DFT results

Sb2O3 (P21/c), -2.4% biaxial strain in the (010) plane
functional: PET-OMat-S+D3(BJ) (machine-learned potential)
energy relative to the unstrained cell: 6.426 meV/atom
mean in-plane stress, positive in tension: -2.687 GPa

SrSe2 (C2/m)
functional: GGA-PBEsol
density: 5.027 g/cm³
lattice constant b: 5.776 Å
lattice constant c: 5.070 Å
mean distance from the Sr site to its 6 nearest neighbours: 3.156 Å

orthorhombic LaPt (Cmcm, No. 63)
functional: PET-OMat-S (machine-learned potential)
formation energy: -1.18 eV/atom
experiment: formation enthalpy -199 kJ/mol, or -1.03 eV/atom (298 K, high temperature calorimetry)

monoclinic ScAlO3 (scandium aluminate) (P21/m, No. 11)
functional: MACE-MPA-0 (machine-learned potential)
shear modulus (Hill average): 72.16 GPa
Young's modulus (Hill average): 184.9 GPa
Poisson's ratio (Hill average): 0.281
longitudinal speed of sound in a polycrystal: 8.519 km/s
transverse speed of sound in a polycrystal: 4.699 km/s
elastic Debye temperature: 677.4 K
experiment: ScAlO3 (perovskite, Pnma): shear modulus 140 GPa (isotropic aggregate value), longitudinal speed of sound 10.08 km/s (isotropic aggregate), transverse speed of sound 5.72 km/s (isotropic aggregate value)

rhombohedral Cd3Se2Te3Zn2 (R3m, No. 160), biaxially strained by +1.5% in the (0001) plane
functional: GGA-PBEsol
lowest optical phonon at the zone centre (negative if imaginary): 23.95 cm⁻¹

monoclinic N3PSr4 (Cm, No. 8)
functional: PET-OMAD-S (machine-learned potential)
shear modulus (Hill average): 23.35 GPa
Young's modulus (Hill average): 55.09 GPa
highest zone-centre vibration of the computed cell: 1528 cm⁻¹
Poisson's ratio (Hill average): 0.180
longitudinal speed of sound in a polycrystal: 4.024 km/s
transverse speed of sound in a polycrystal: 2.515 km/s

rhombohedral CMgTi2 (R-3m, No. 166)
functional: r²SCAN+SOC
formation energy: -0.59 eV/atom

cubic Cu4PtTi (F-43m, No. 216)
functional: r²SCAN
volume: 12.6 Å³/atom

tetragonal CuMoPt (I4mm, No. 107)
functional: GGA-PBEsol
elastic constant C13: 193.7 GPa
elastic constant C33: 308.1 GPa
elastic constant C44: 154.1 GPa
Drude plasma energy (mean over directions): 5.353 eV
Drude plasma energy (in the basal plane): 5.834 eV
resistivity times mean free path, ρλ (mean over directions): 9.988 10⁻¹⁶ Ω m²

γ-TiCu (P4/nmm), +2.4% biaxial strain in the (100) plane, other dimensions held
functional: GAM
density of states within about 0.2 eV of the Fermi level: 0.673 states/eV per atom
mean Fermi velocity: 3.488 10⁵ m/s
energy relative to the unstrained cell: 11.76 meV/atom
mean in-plane stress, positive in tension: 5.440 GPa

rhombohedral HfS6Sn2 (R-3, No. 148)
functional: rVV10
volume: 23.6 Å³/atom

monoclinic Mg5O6V (C2/m, No. 12)
functional: GGA-PBEsol
bulk modulus: 165 GPa

4H hexagonal silver
functional: HISS
lowest optical phonon at the zone centre (negative if imaginary): 44.70 cm⁻¹

tetragonal IrSiSr (P4/nmm, No. 129)
functional: GGA-PBEsol
phonon-limited resistivity at 300 K: 27.5 μΩ cm

ReWS3Se (P3m1)
functional: r²SCAN+D3(BJ)
formation energy: -0.63 eV/atom

hexagonal Tl (thallium) (P63/mmc, No. 194)
functional: GGA-PBEsol
volume: 28.6 Å³/atom
experiment: volume 28.57 Å³/atom (297 K, diffraction)